| Crystal | Space group | System | Method | Remark | Atomic volume [Å³ per atom] | expt. |
|---|---|---|---|---|---|---|
| rhodium bismuth selenide (RhBiSe) | P213, No. 198 | pressurized to 3 GPa | r2SCAN | - | 21 | - |
| BaSrAg2Au2Sn2Se8 | P2 | +2% biaxial strain in the (001) plane | r2SCAN | - | 29 | - |
| SnSSe | P63mc, No. 186 | +3% equibiaxial strain in (0001) | r²SCAN+D3(BJ) | - | 26 | - |
| hafnium zirconium vanadium nitride (Hf2ZrVN4) | Pmmm, No. 47 | pressurized to 6 GPa | HISS | - | 11 | - |
| Y6As5S | C2/m, No. 12 | +2% equibiaxial strain in (001) | PBEsol | - | 24 | - |
| intermetallic Co7Al | Fm-3m, No. 225 | +1.5% equibiaxial strain in (001) | PET-OMat-S (machine-learned potential) | - | 11 | - |
| C16H10ZnN4O2 | P-1 | - | HSE06+D3(BJ) | doubtful: the cell isn't fully relaxed | 10 | - |
| lithium hexafluorohafnate | P-31m, No. 162 | pressurized to 9 GPa | HSE06 | - | 10 | Li2HfF6 (P-31m) at ambient pressure: volume 11.06 Å³/atom (293 K, diffraction) |
| intermetallic CoPd3 | Cmmm, No. 65 | - | PBEsol | - | 14 | - |
| Li2SiSe3 | Cc | - | PBEsol | - | 22 | - |
| intermetallic TiMo2Cu | P4mm, No. 99 | - | MS-B86bl | - | 15 | - |
| zirconium titanium tin sulfide (ZrTi2SnS8) | C2/m, No. 12 | - | LDA | - | 20 | - |
| Ga5Al3P5As3 | Pm, No. 6 | - | PBEsol | - | 21 | - |
| Ga5Al3TeSe7 | P3m1, No. 156 | -1.5% equibiaxial strain in (0001) | PET-OMat-S+D3(BJ) (machine-learned potential) | - | 25 | - |
| NbCu2CoAl2 | Pmma | - | PET-MAD-S 1.6 (machine-learned potential) | - | 13 | - |
| μ-Ta7Ni6 | - | - | vdW-DF3-opt1 | - | 14 | - |
| intermetallic FeCo2In | P4/mmm, No. 123 | - | PBEsol | - | 13 | FeCo2In (Fm-3m): volume 11.67 Å³/atom (diffraction) |
| VPO5 | P4/nmm | started as P4/nmm | PET-OMAD-S (machine-learned potential) | - | 12 | VPO5 (Pnma): volume 11.87 Å³/atom (diffraction) |
| PbSi6CGe6 | Cm, No. 8 | -1% equibiaxial strain in (001) | BEEF-vdW | - | 21 | - |
| rutile-type zirconia | - | - | PBEsol | - | 13 | ZrO2 (P21/c): volume 11.88 Å³/atom (diffraction) |
| intermetallic LiTbNiSn | F-43m, No. 216 | - | PET-OMat-S (machine-learned potential) | - | 18 | - |
| intermetallic CoPtCu5 | R3m, No. 160 | -2.4% equibiaxial strain in (0001) | EAM (force field) | - | 12 | - |
| Cs2Rb2KCuSb2 | R-3m, No. 166 | +1% equibiaxial strain in (10-10) | PBEsol | - | 40 | - |
| silver tetracyanoborate | P-43m, No. 215 | - | PBEsol | - | 18 | - |
| cadmium hafnium nitride (CdHfN2) | I41/amd, No. 141 | - | r2SCAN | - | 13 | - |
| YPd2Ge2 | P4/nmm | - | PBEsol | - | 18 | - |
| HfSi | P63/mmc | - | r2SCAN | - | 24 | HfSi (Pnma): volume 16.97 Å³/atom (diffraction) |
| indium germanide (In2Ge) | Fm-3m, No. 225 | - | r2SCAN | - | 27 | - |
| C4H6O2 | Fdd2, No. 43 | - | rVV10 | - | 9 | - |
| C11b Cr2Al | I4/mmm | +1% uniaxial strain along [001] | TM | - | 12 | - |
| CaNiO2 | P4/mmm | - | PBEsol | - | 11 | - |
| lead cadmium fluoride (PbCdF4) | P4/mmm, No. 123 | pressurized to 10 GPa | r2SCAN | - | 14 | - |